Li3As (space group P63/mmc) by PBEsol -> computed lowest direct band-gap energy E_dir 1.720 eV
HAlO2 (space group Pmmn) by HSE06@PBE -> computed lowest direct band-gap energy E_dir 6.855 eV
Mg2ZrTiS6 (space group R3), -2% uniaxial strain along [11-20] by GLLB-SC -> computed lowest direct band-gap energy E_dir 2.290 eV
ordered ZnS0.5Te0.5 (space group P-4m2) by GW (G₀W₀@PBE) -> computed lowest direct band-gap energy E_dir 1.563 eV
AgGaSeS (space group I212121) by PBEsol+D3 -> computed lowest direct band-gap energy E_dir 0.675 eV [measured: AgGaSeS (alloy, I-42d): band gap 2.33 eV (nanostructure, UV-vis absorption edge extrapolation)]
PbGeP2 (space group P3m1), (0001) in-plane biaxial strain of -2.4% by PBE0 -> computed lowest direct band-gap energy E_dir 1.903 eV
GeSi2 (space group Cm) by PBEsol -> computed lowest direct band-gap energy E_dir 0.379 eV
SnSSe (space group R3m), +0.8% uniaxial strain along [1-100] by PBE0@PBE -> computed lowest direct band-gap energy E_dir 1.950 eV